DFT results

Ag$_{2}$CoAl$_{3}$ (No. 123) | HSE06 (remark: without LO-TO splitting) | highest zone-center phonon: 377 cm⁻¹
Ti$_{3}$CN$_{2}$ (No. 71) | r²SCAN | volume: 10 Å³ per atom
TaV$_{2}$C$_{2}$ (No. 166) | r²SCAN+SOC | density of states within about 0.2 eV of the Fermi level: 0.501 states/eV per atom
SrMgZnGa$_{2}$ (No. 119), +1.5% biaxial strain in the (110) plane, other dimensions held | PBEsol | lowest optical phonon at the zone centre (negative if imaginary): 88.43 cm⁻¹
ZrSi$_{4}$C$_{5}$ (No. 156) | GFN1-xTB (tight binding) | electron effective mass: 5.02 electron masses
Ti$_{2}$ZnGe$_{3}$ (No. 38), +2% biaxial strain in the (100) plane, other dimensions held | LDA | density of states within about 0.2 eV of the Fermi level: 0.534 states/eV per atom
Ruddlesden-Popper distrontium titanate, +1% biaxial strain in the (110) plane | rigid-ion Morse (force field) | volume: 14 Å³ per atom; vs lab value: unstrained Sr2TiO4 (I4/mmm): volume = 13.58 Å³/atom (diffraction)
K$_{2}$CdZnF$_{6}$ (No. 225) | PBEsol | electron effective mass: 0.45 electron masses
CsRbAu$_{2}$Cl$_{2}$F$_{4}$ (No. 8) | HSEsol+SOC (remark: without LO-TO splitting) | highest zone-center phonon: 613 cm⁻¹
Cs$_{3}$Ag$_{3}$Sb$_{2}$ (No. 166) | MVS | electron effective mass: 0.43 electron masses
Y$_{2}$Ir$_{2}$Ag (No. 71) | LAK | density of states within about 0.2 eV of the Fermi level: 0.480 states/eV per atom
MnPt$_{2}$Ni$_{2}$ (No. 12) | r²SCAN+rVV10 | magnetic moment: 1.1 μB per atom
NbPtCu (P-6m2) | r²SCAN+SOC | computed band gap: 0.0 eV
Cu$_{2}$Sn$_{2}$AsBiSb$_{2}$ (No. 5) | r²SCAN | volume: 28 Å³ per atom
In2Te5 (C2/m), +1.5% uniaxial strain along [010] | r²SCAN+D3(BJ) | volume: 35 Å³ per atom; vs lab value: unstrained In2Te5 (C2/c): volume = 35.19 Å³/atom (diffraction)
InGa3AlAs2Sb3 (Cm), at 3 GPa | HSE06 | longest distance from In to its first shell of neighbours: 2.753 Å | change in volume: -4.596 %